DFT results

| Formula | Space group | Case | Method | Remark | Calculated band gap [eV] | observed |
|---|---|---|---|---|---|---|
| Al5NAs2Sb2 | No. 160 | on the lattice of Ga5NAs2Sb2 | HSE06 | - | 0.00 | - |
| CoCdCsH6 | No. 149 | at 3 GPa | HSE06 | - | 3.44 | - |
| PPbF7 | No. 2 | - | HSE06 | - | 7.21 | - |
| SnRb2Cl4I2 | No. 139 | - | revTPSS | - | 1.61 | - |
| Ga4NAs3 | P3m1 | on the lattice of Ga4NP3 | r²SCAN+D3(BJ) | - | 0.00 | - |
| RhNb2Ta3 | No. 123 | +1.5% biaxial strain in the (001) plane | r2SCAN | - | 0.00 | - |
| Be2Cd3S5 | No. 44 | on the lattice of Cd3Be2Se5 | PBEsol | - | 1.41 | - |
| stannite SnHgCu2S4 | - | at 2 GPa | HSE06 | - | 0.79 | SnHgCu2S4 (I-42m) at ambient pressure: band gap = 0.9 eV (powder, diffuse reflectance) |
| Mn3Co2PtNi2 | Fmm2 | +2.4% biaxial strain in the (001) plane | PBEsol | doubtful | 0.00 | - |
| half-Heusler TiPtGe | F-43m | - | MS2 | - | 1.12 | - |
| Cd3S2Se | P63mc | at 2 GPa | B3PW91 | - | 2.17 | - |
| ordered Ta0.5Nb0.5Mo | No. 47 | -3% biaxial strain in the (010) plane, other dimensions held | HSE06 | - | 0.00 | - |
| PbS | Amm2 | +1.5% biaxial strain in the (001) plane | sX-LDA | - | 0.43 | unstrained PbS (cubic, Fm-3m): band gap = 0.41 eV (298 K) |
| brookite TiO2 | Pbca | +1.8% shear strain between [001] and [100] | LDA | - | 2.17 | unstrained TiO2 (brookite, Pbca): band gap = 3.2 eV (approximate) |
| ZrBaO3 | No. 140 | +6.75% shear strain between [100] and [001] | HSE06 | - | 4.54 | unstrained ZrBaO3 (cubic perovskite, Pm-3m): band gap = 5.3 eV |
| montroydite (HgO) | No. 62 | +0.75% uniaxial strain along [100] | rev-vdW-DF2 | - | 1.00 | unstrained HgO (Pnma): band gap = 2.2 eV |
| La2OIBr | No. 12 | - | vdW-DF2 | - | 0.00 | - |
| Al6Pd2Ni2Ca | No. 38 | - | r²SCAN+rVV10 | - | 0.00 | - |
| AlMgYLa | No. 99 | - | LDA | - | 0.00 | - |
| Re3Ru | No. 11 | - | r²SCAN+rVV10 | - | 0.00 | - |
| ordered Ta0.5Nb0.5Pd2 | No. 65 | +1% biaxial strain in the (001) plane | HSE06 | - | 0.00 | - |
| Ni4FeMn3 | No. 123 | - | HSE06 | - | 0.00 | - |
| CsYMnCl6 | P-31m | - | LDA | - | 0.52 | - |
| PdSe2 | P63/mmc | - | optPBE-vdW | - | 0.00 | PdSe2 (layered pentagonal, Pbca): band gap = 0.49 eV (300 K, photoconductor spectral response) |